When a neutral vacant Zn site (next to 4 Al and 8 Zn) in tetragonal Zn₃Al (P4/mmm, #123) (32-site supercell) is calculated with BLYP (remark: doubtful), the density of electronic states g(E) within roughly 0.4 eV on either side of the Fermi level is 0.284 states/eV per atom.
When tetragonal Ta₂NbGa₂ (P4/mbm, #127) is calculated with r²SCAN+SOC, the density of electronic states g(E) within roughly 0.4 eV on either side of the Fermi level is 0.348 states/eV per atom.
We ran DFT (r2SCAN) on cubic Y₄Sb₃ (I4̄3d, #220) and found that its lattice parameter a is 9.203 Å. In the lab, it shows a = 9.05 Å (diffraction).
When the (001) surface of Sc2IrO6 (P42/mnm) (18.7 Å film) is calculated with DFT (PBEsol), the density of electronic states g(E) within roughly 0.2 eV on either side of the Fermi level is 0.717 states/eV per atom.
We ran DFT (PBEsol) on the (110) surface of monoclinic Co₃PtNi₂ (C2/m, #12) (9.7 Å slab) and found that its surface energy per unit area is 2.73 J/m².
When the (001) surface of HfIn2 (I41/amd) (13.4 Å film) is calculated with WC, the E_vac − E_F is 3.76 eV.
We ran HISS on the (100) surface of Y2Al3Si2 (C2/m) (19.8 Å film) (remark: doubtful: it includes the strain energy of another functional's geometry) and found that its surface energy per unit area is 1.37 J/m².
When the (112̄0) surface of AlB2-type molybdenum diboride (7.5 Å slab) is calculated with DFT (r2SCAN), the density of electronic states g(E) within roughly 0.2 eV on either side of the Fermi level is 0.639 states/eV per atom.
We ran DFT (r2SCAN) on rhombohedral ordered Hg₀.₆Zn₀.₄Te (R3m, #160) (remark: doubtful: the gap is so narrow that the bands may be crossed or inverted) and found that its theoretical lowest direct band-gap energy E_dir is 0.133 eV.
We ran PET-OMAD-S (machine-learned potential) on a neutral Ir antisite on the Sc site in tetragonal Sc₂ZrIr₉ (P4/mmm, #123) (vs. pure elements, 24 atoms/cell) and found that its energy of formation is 2.25 eV.
We ran DFT (PBEsol) on Mo incorporated on the Fe sublattice (site 2 of 5) in rhombohedral Fe₅Ni₃ (R3m, #160) (doped with 20% molybdenum) and found that its density of electronic states g(E) within roughly 0.4 eV on either side of the Fermi level is 1.223 states/eV per atom, its degree of spin polarisation around E_F is -32.87 %, its net spin magnetisation per cell is 11.45 μB and its maximum spin magnetic moment on a single atom is 2.598 μB.
We ran DFT (r2SCAN) on a neutral Al antisite on the Ti site (site 1 of 2) in hexagonal Ti₄AlAsN₂ (P6̄m2, #187) (32-site supercell) and found that its density of electronic states g(E) within roughly 0.4 eV on either side of the Fermi level is 0.419 states/eV per atom.